First-principles data

compound & space group & system & method & remark & result & measured \\
\hline
Zr$_6$PtAg & Pm$\bar{3}$ & - & DFT-PBEsol & - & theoretical bandgap energy 0.00 eV & - \\
Sc$_2$CS & R$\bar{3}$m & - & DFT (r2SCAN) & - & formation energy from the elements -1.61 eV/atom & - \\
NaLa$_2$CsTe$_4$ & P2/m & - & vdW-DF3-opt2 & - & shear sound speed (polycrystalline) 1.674 km s⁻¹; θ$_D$ from the mean sound velocity 163.5 K & - \\
W2Co & Fmmm & - & DFT-PBEsol & - & formation energy from the elements 0.07 eV/atom & - \\
zinc-blende ZnSe & F$\bar{4}$3m & - & DFT-PBEsol & - & atomic volume 22.4 Å3/atom & volume 22.55 Å³/atom (diffraction) \\
YFe$_2$Ga$_2$C & P4/mmm & +3% biaxial strain in the (001) plane & SOGGA & without LO-TO splitting & highest phonon wavenumber at q = 0 (without LO–TO splitting) 463 1/cm & - \\
Ba$_2$RhTaO$_6$ & Fm$\bar{3}$m & - & DFT (r2SCAN) & - & mass per unit volume 8.178 g/cm3; avg. NN distance r$_{NN}$ 2.171 Å; unit-cell edge length a 8.101 Å; average nearest-neighbor distance at the 6-coordinate Ta site 1.988 Å & - \\
orthorhombic tridymite (SiO$_2$) & C222$_1$ & -0.5% biaxial strain in the (001) plane & DFT-PBEsol & - & elastic strain energy 0.138 meV/atom; average in-plane stress (tensile positive) -0.300 GPa & - \\
HfSn$_2$GeO$_8$ & Cmm2 & - & HSEsol & - & theoretical direct band gap 3.569 eV & - \\
MgGaScSe₂Te₂ & No. 5 & - & DFT (LDA) & - & atomic volume 28.6 Å3/atom & - \\
SrFePtP$_2$ & I$\bar{4}$m2 & - & MACE-MPA-0 (machine-learned potential) & - & elastic stiffness c44 18.12 GPa; Poisson's ratio (Voigt–Reuss–Hill average) 0.316; speed of sound (longitudinal, polycrystalline) 3.852 km s⁻¹; shear sound speed (polycrystalline) 1.997 km s⁻¹; θ$_D$ from the mean sound velocity 252.2 K & - \\
Al$_8$PAs$_6$Sb & R3m & - & PET-OMat-S (machine-learned potential) & without LO-TO splitting & highest phonon wavenumber at q = 0 (without LO–TO splitting) 427 1/cm & - \\
K$_2$Na$_2$OSe & P4mm & - & LAK & - & atomic volume 22.4 Å3/atom & - \\
Sn$_2$GeSi & I$\bar{4}$2d & - & DFT (r2SCAN) & - & atomic volume 28.0 Å3/atom & - \\
Mg$_3$ZnSe$_2$Te$_2$ & R3m & - & DFT (r2SCAN) & - & mass per unit volume 3.994 g/cm3; avg. NN distance r$_{NN}$ 2.609 Å; unit-cell edge length a 4.326 Å; cell parameter along the c axis 42.44 Å; average nearest-neighbor distance at the 4-coordinate Mg site 2.653 Å & - \\
Mn4GaAl & Cmmm & -2.4% biaxial strain in the (001) plane & DFT-PBEsol & - & theoretical bandgap energy 0.00 eV & - \\
LaLuNb$_2$O$_8$ & Cm & -2% biaxial strain in the (001) plane & DFT (r2SCAN) & - & unit-cell edge length a 14.63 Å; unit-cell edge length b 3.813 Å; cell parameter along the c axis 5.623 Å; mass per unit volume 6.649 g/cm3; avg. NN distance r$_{NN}$ 1.985 Å; shortest O–X distance (X in the first shell) 1.821 Å & - \\
Pd$_7$Zn & I4/mmm & - & DFT (r2SCAN) & - & minimum optical phonon frequency ω$_{min}$ at the Γ point (imaginary modes negative) 94.86 1/cm & - \\
Ni$_8$Sn & I4/mmm & +3% biaxial strain in the (001) plane & DFT (LDA) & doubtful & elastic strain energy 12.92 meV/atom; average in-plane stress (tensile positive) 5.829 GPa & - \\
Cu$_2$Te$_2$S & C2/m & - & hybrid DFT (HSE06) & - & mean density of states in a window of roughly ±0.2 eV centred on E$_F$ 0.296 states/eV per atom & - \\
Ba$_2$Cu$_3$AgO$_4$ & C2/m & - & DFT-PBEsol & - & minimum optical phonon frequency ω$_{min}$ at the Γ point (imaginary modes negative) 25.87 1/cm; mean electronic dielectric constant ε$_∞$ 6.253; static refractive index n(0) averaged over directions 2.501 & - \\
Nb$_2$NiAl$_3$ & P6$_3$/mmc & - & PET-OMat-S (machine-learned potential) & - & bulk modulus B$_0$ 152 GPa & - \\
MgP$_2$O$_6$ & P$\bar{3}$1m & - & DFT (r2SCAN) & - & atomic volume 8.6 Å3/atom & - \\
SrCu$_2$SiTe$_4$ & I222 & - & hybrid DFT (HSE06) & - & formation energy from the elements -0.57 eV/atom & - \\
TeAsBr & P6$_3$mc & on the lattice of TeAsCl & rVV10 & without LO-TO splitting & highest phonon wavenumber at q = 0 (without LO–TO splitting) 234 1/cm & - \\
CdHgZn$_2$S$_4$ & P$\bar{4}$2m & +5.4% shear strain between [110] and [001] & PET-OMAD-S (machine-learned potential) & without LO-TO splitting & highest phonon wavenumber at q = 0 (without LO–TO splitting) 304 1/cm & - \\
stannite Ag$_2$ZnSnS$_4$ & - & +1% biaxial strain in the (001) plane & CAM-B3LYP & - & minimum optical phonon frequency ω$_{min}$ at the Γ point (imaginary modes negative) 55.41 1/cm & - \\
ZrTa$_2$NbB$_4$ & Pmm2 & - & DFT (r2SCAN) & - & unit-cell edge length a 3.173 Å; unit-cell edge length b 3.328 Å; cell parameter along the c axis 8.943 Å; mass per unit volume 10.36 g/cm3; avg. NN distance r$_{NN}$ 2.151 Å & - \\
InAlGaP$_3$ & Cc & - & PET-OMAD-S (machine-learned potential) & - & bulk modulus B$_0$ 75 GPa & - \\
Cs$_2$CdCl$_2$Br$_2$ & I4/mmm & - & DFT (r2SCAN) & - & static ε$_r$ 7.0 & - \\
Sr$_2$Bi$_2$O$_7$ & Imma & -2.4% uniaxial strain along [001], other dimensions held & rVV10 & - & theoretical direct band gap 0.864 eV & - \\
Pt2S2SeTe & P3m1 & - & r²SCAN+rVV10 & without LO-TO splitting & highest phonon wavenumber at q = 0 (without LO–TO splitting) 322 1/cm & - \\